At the r2SCAN+rVV10 level, CaCu4P2 (No. 136) shows a magnetic moment of 0.00 μB/atom.
According to HSE06+D3, BiSeI (No. 186) has a computed least direct gap of 2.00 eV, a computed band gap with spin-orbit coupling of 0.73 eV, a density of 7.08 g/cm³ and an energy above competing phases of 26 meV/atom. As measured, BiSeI (Pnma) has a smallest direct gap of 1.39 eV (film, room-temperature photoluminescence peak), a band gap of 1.29 eV (powder, diffuse reflectance) and a density of 7.16 g/cm³ (298 K, X-ray).
According to r2SCAN+rVV10, Sn2Ge5Te2I10 (No. 164) has a formation energy of -0.30 eV/atom.
At the the learned potential PET-OMATPES, at its own relaxed structure and not DFT's level, LaMn3N3 (R-3) shows a volume in a learned potential, at its own relaxed structure of 13.22 Å³ per atom, a formation energy in a learned potential, at its own relaxed structures of -0.662 eV per atom and an energy above rivals in a learned potential, at its own relaxed structures of 194 meV per atom.
According to PBE, NdMn2SiC (No. 63) has a formation energy of -0.40 eV/atom.
At the DD-r2SCANH with spin-orbit coupling level, Sb2SeS2 (No. 4) shows an excess of the least direct gap over the band gap by DD-r2SCANH of 0.05 eV.
At the r²SCAN level, NaY(CO3)2 (No. 188) shows a density of 3.15 g/cm³ and a cohesive energy of 6.00 eV/atom.
At the HSE06 level, famatinite Cu3SbS4 (No. 121) shows a volume of 19.7 Å³/atom. Experimentally, it has a volume of 19.49 Å³/atom (diffraction).